DFT results

r²SCAN predicts that hole self-trapping in Y<sub>3</sub>CuGeSe<sub>7</sub> [P6<sub>3</sub>] has a polaron binding energy of 0.01 eV, a level position above the VBM of 0.26 eV and a structural distortion energy ΔE<sub>dist</sub> of 0.25 eV.
r²SCAN gives a (100) slab of HoCuS<sub>2</sub> [Pnma] (terminated by CuS over Ho, from the bulk band edges) (remark: 4f levels left out) an ionization potential of 6.16 eV.
r2SCAN+rVV10 gives 3R-MoTe<sub>2</sub> an E_above_hull of 0.0 meV atom⁻¹, an energy of cohesion of 3.97 eV atom⁻¹, a D<sub>calc</sub> of 7.53 g/cm^3 and an energy of formation including the spin-orbit interaction of -0.294 eV atom⁻¹. As measured, MoTe2 (P21/m) has a formation enthalpy of -84 kJ/mol (powder, 298.15 K, quoted from O'Hare and Hope). As measured, MoTe2 (P63/mmc) has a cohesive energy of 4.05 eV per atom (heats of formation) and a density of 7.7 g/cm³.
r2SCAN with HSE06 band edges gives Be on B's site in Sr6ScAl(BO3)6 [R-3] a ZPL position for electron capture by a center of charge 0 of 5.54 eV, a reorganization energy for electron capture by the q = 0 defect of 1.02 eV, a mean phonon energy of the q → q − 1 electron-capture transition with q = 0 of 67 meV, a lower bound on the electron–phonon coupling strength (Huang–Rhys S) for electron capture at defect charge 0 of 15.2, a classical barrier for nonradiative electron capture in the 0 charge state of 5.02 eV and a PL peak position for radiative electron capture by the 0 charge state of 4.52 eV.
r2SCAN+rVV10 gives a (310) slab of Ca<sub>3</sub>PI<sub>3</sub> [I4<sub>1</sub>32] (terminated by a half layer of I over Ca) a surface energy σ of 0.43 J/m2.
r2SCAN with HSE06 band edges predicts that Ga on Nb's site in GaNbO4 [C2/m] has a ZPL position for electron capture by a center of charge -1 of 2.72 eV, a reorganization energy for electron capture by the q = -1 defect of 1.28 eV, a mean phonon energy of the q → q − 1 electron-capture transition with q = -1 of 50 meV, a lower bound on the electron–phonon coupling strength (Huang–Rhys S) for electron capture at defect charge -1 of 25.8, a classical barrier for nonradiative electron capture in the -1 charge state of 0.41 eV and a PL peak position for radiative electron capture by the -1 charge state of 1.44 eV.
r²SCAN predicts that a substitutional Ti impurity at the Hf site paired with a substitutional Mg impurity at the Hf site in baddeleyite-type HfO<sub>2</sub> (remark: Mg_Hf–Ti_Hf(-4) may not be converged) has a complex binding energy (isolated defects minus complex) for (Mg<sub>Hf</sub>-Ti<sub>Hf</sub>) (q = -4) formed from Mg<sub>Hf</sub> (q = -2) + Ti<sub>Hf</sub> (q = -2) of -0.68 eV.
r²SCAN gives a (11-20) slab of CdAl<sub>4</sub>As<sub>4</sub>Se [R3m] (terminated by CdAl<sub>4</sub>As<sub>4</sub>Se over CdAl<sub>4</sub>As<sub>4</sub>Se, from the bulk band edges) an ionization potential of 5.59 eV.
r²SCAN predicts that the Ir–Sn exchange defect in IrSn<sub>2</sub> [Fm-3m] (charge: 0) has an E<sub>f</sub> (close antisite pair) of 2.79 eV.
r2SCAN+rVV10 predicts that tellurobismuthite (Bi<sub>2</sub>Te<sub>3</sub>) has an E_above_hull of 0.0 meV atom⁻¹, an energy of cohesion of 2.79 eV atom⁻¹, a D<sub>calc</sub> of 7.59 g/cm^3 and an energy of formation including the spin-orbit interaction of -0.193 eV atom⁻¹. Measurements on it find a cohesive energy of 2.34 eV per atom (heats of formation), a density of 7.7 g/cm³ (rhombohedral, 293 K) and a formation enthalpy of -77.4 kJ/mol (298 K).
r2SCAN with HSE06 band edges gives La on Sr's site in SrBi6O4(PO4)4 [P-1] a zero-phonon energy for hole capture at a centre of charge 0 of 3.99 eV, a relaxation energy E<sub>rel</sub> (hole capture, initial charge 0) of 1.20 eV, an avg. phonon energy (h⁺ capture at q = 0) of 50 meV, a lower bound to the Huang-Rhys S factor for hole capture at a centre in charge state 0 of 24.2, a classical activation energy for non-radiative capture of a hole by the defect with charge 0 of 1.61 eV and a PL peak position for radiative hole capture by the 0 charge state of 2.79 eV.
r²SCAN predicts that a (210) slab of KPO<sub>2</sub>F<sub>2</sub> [Pnma] (terminated by F over OF) has a surface energy σ of 0.14 J/m2.
r²SCAN predicts that delta-WN [P-6m2] has a volume per atom of 10.2 Å³/atom. In experiments on WN (P-6m2), the volume is 10.23 Å³/atom (diffraction).
HSE gives a random alloy of Ga1.792Al0.208O3 [C2/m] a calculated energy gap including spin-orbit interaction of 4.37 eV, a calculated minimum vertical gap between the valence and conduction bands of 4.39 eV and a calculated bowing parameter b of the energy gap of 0.68 eV.
r²SCAN gives a (101) slab of ZrVGe [I4/mmm] (terminated by a half layer of V over Zr) an outward displacement of the outermost V atoms relative to the slab centre of -0.09 angstrom.
r2SCAN+rVV10 predicts that a (100) slab of Ba<sub>2</sub>TiS<sub>4</sub> [Pnma] (terminated by S (out of BaS) over Ba (out of BaS), Ba, 2 S, S, Ti, Ti, S, 2 S, Ba, BaS, BaS and Ba) has an energy of occupied surface states above the valence band maximum of 0.11 eV and a mean in-plane tensile surface stress of 0.6 N/m.
HSE predicts that a disordered solid solution of ZnAl<sub>0.5</sub>In<sub>1.5</sub>Te<sub>4</sub> [I-4] has a calculated energy gap including spin-orbit interaction of 1.63 eV and a calculated bowing parameter b of the energy gap of 0.22 eV.
r²SCAN gives a (001) slab of TiV<sub>2</sub>N [P4/nmm] (terminated by TiN over V) a WF of 3.14 eV.
r²SCAN predicts that a (102) slab of Sc<sub>2</sub>CoIn [P4/mmm] (terminated by Sc over CoIn) has a surface energy σ of 1.37 J/m2.
r2SCAN+rVV10 predicts that the (001) surface of Hg2SnS2Br2 [P21/c] (ending in S over Hg, Hg (out of HgBr2) and S and, on the other side, ending in 2 Br (out of HgBr2) over Sn, S and Sn) has a γ<sub>avg</sub> of 0.31 J/m2 and an average of the principal surface stresses (mean of both faces, tension positive) of 0.3 N/m.
r2SCAN with HSE06 band edges predicts that Cd on Zn's site in CdZn4Se5 [R3m] (site 3a at 0 0 0.4, in the growth that favours it most) has a formation energy at the VBM for charge state 0 of 0.05 eV.
r2SCAN+rVV10 predicts that Sr<sub>2</sub>CaRh [Cmcm] has a calculated E<sub>g</sub> of 0.00 eV.
r²SCAN predicts that a (100) slab of Ag<sub>4</sub>SiO<sub>4</sub> [P4<sub>2</sub>/n] (terminated by Ag (out of AgO) over O (out of AgO), Ag, O, Si, O, Ag, AgO, AgO and Ag) has a surface energy σ of 0.88 J/m2.
r2SCAN+rVV10 with HSE06 band edges predicts that a vacancy on the Ag sublattice in AgIn<sub>3</sub>P<sub>2</sub>Se<sub>2</sub> [P-4m2] has a (0/1-) defect level above the top of the valence band of 0.07 eV and a (0/1-) defect level below the bottom of the conduction band of 0.88 eV.